With r2SCAN, we obtain for LaCu in Pm-3m a ΔHf of -0.1 eV per atom.

Calculations on the (112) surface of Ir3Si in I4/mcm with r2SCAN yield a surface energy per unit area of 2.7 J/m².

Measurements on GaSe (P63/mmc) find a volume of 24.13 Å³/atom (diffraction). With r2SCAN+D4, we obtain for γ-gallium monoselenide in R3m a V/N of 25 A^3/atom.

Calculations on the (331) Zr2ReTc surface in Fm-3m with r2SCAN+rVV10 yield a surface energy per unit area of 2.8 J/m².

Calculations on the (100) NdLuNi2C4 surface in Amm2 with PET-MAD, on a structure that it relaxed and DFT didn't yield a C adsorption energy from a machine-learned potential (structure relaxed with the same potential) of 1.95 eV.

With PBE, we obtain for the (01-12) surface of α-Ta2C in P-3m1 a work function φ of 3.7 eV.

With r2SCAN+rVV10, we obtain for CsS2 in P1 a magnetic moment per atom of 0.0 μB/atom.

With r2SCAN+rVV10, we obtain for the (100) CsLaBe4N4 surface in P4/mcc a surface energy per unit area of 0.9 J/m².

With HSE (25% exact exchange in Si, 33% in Ge) defect energies with mass action, we obtain for annealed Ga-doped Ge (Ga content 10^20.15 cm⁻³, growth temperature 520 °C, hydrogen pressure during growth 10^−1 bar, annealing temperature 300 °C) (remark: an upper limit) a decimal logarithm of the compensation charge density in cm⁻³ of 12.

With VASP (PBEsol), we obtain for Nb-doped WS2 (10^20.7 cm⁻³) grown at 1100 °C with an anion share of 1 a common logarithm of the number of holes per cubic centimeter of 20.70 and a solute supersaturation Δμ of -0.127 eV.

With r2SCAN, we obtain for CsTaO3 (cesium metatantalate) in Pbcm a crystal density of 5.75 g/cm³, a formation energy ΔEcp relative to the most competing phases of 165 meV/atom and a cohesion energy of 6.12 eV per atom.

With HSE06, we obtain for Th3O4NF in Imm2 a calculated Eg of 4.8 eV.

With r2SCAN, we obtain for K5AlS4 in I222 a crystal density of 1.83 g/cm³, a formation energy ΔEcp relative to the most competing phases of 22 meV/atom and a cohesion energy of 3.37 eV per atom.

With r2SCAN, we obtain for the (112) AcPdAlSi2 surface in I4mm a surface energy per unit area of 1.0 J/m².

When ZnSb2O6 (P42/mnm) is measured, the band gap is 3.31 eV (single crystal, 295 K, UV-vis absorption edge). With HSE06, we obtain for ZnSb2O6 (zinc antimonate) in P-31m a calculated smallest direct band-gap energy Eg,dir of 3.60 eV.

With r2SCAN, we obtain for Co2NiGa3 in Cmmm a magnetic moment per atom of 0.3 μB/atom.

With r2SCAN, we obtain for NiAsP in Pmn21 a crystal density of 6.08 g/cm³, a formation energy ΔEcp relative to the most competing phases of 21 meV/atom, a cohesion energy of 3.97 eV per atom and a Fermi-level density of states of 0.32 per eV per atom.

Calculations on threefold vacancy in HfO2, 5 nm on 3 nm of SiO2 with our DFT code (r2SCAN, Freysoldt) yield a binding energy (BE) of 0.000 eV, a memory window of 4.61 V, a base-10 logarithm of the retention time t_ret in s of 5.86 and a log₁₀(t_erase/s) of -0.694.

With HSE06, we obtain for CsCu2AuS2 in C2/m a calculated Eg of 2.3 eV.

Calculations on the (010) CaGe surface in Cmcm with r2SCAN yield a surface energy per unit area of 0.5 J/m².

Calculations on Cs3ScICl5 in P21/m with HSE06 yield a calculated smallest direct band-gap energy Eg,dir of 4.73 eV.

Calculations on the (10-10) surface of wurtzite ZnO in P63mc with r2SCAN+rVV10 yield a surface energy per unit area of 1.3 J/m².

Calculations on BaAu in Pnma with PBE yield a ΔHf of -0.7 eV per atom.

With HSE06, we obtain for Mg3BN3 in P63/mmc a calculated Eg of 2.5 eV.

With our DFT code (LDA), we obtain for ⅔ H + ⅓ Br on diamond (111) at −1.5% strain a ΔE_graft of 0.218 eV per site and an IP of 5.16 eV.

With r2SCAN, we obtain for Na2ZrF6 in Immm a magnetic moment per atom of 0.0 μB/atom.

Calculations on NiSi2 on Si, type B, 1/3 Al in plane 0, doped to 3 × 10²⁰ cm⁻³ with PBE yield a work per unit area to separate the interface into two free surfaces of 2.30 J/m².

Calculations on PbThI6 in R-3 with r2SCAN+rVV10 yield a magnetic moment per atom of 0.0 μB/atom.

When PbO2 (β, P42/mnm) is measured, the optical gap is 1.7 eV. Calculations on scrutinyite (plumbic oxide) with HSE06 yield a calculated Eg of 0.3 eV.

With VASP (LDA), we obtain for In displaced from its lattice site in GaAs at −1% strain a TDE of 11.5 eV, a Frenkel pair formation energy of 4.70 eV, an energy barrier for return of 0.422 eV and a relaxation volume of the pair of -6.70 Å³.

With HSE06+D3, we obtain for CdGaAlTe4 in I-4 a calculated smallest direct band-gap energy Eg,dir of 1.66 eV and a crystal density of 5.62 g/cm³.

Calculations on Lu5Rh3 in P63/mcm with PBE yield a ΔHf of -0.7 eV per atom.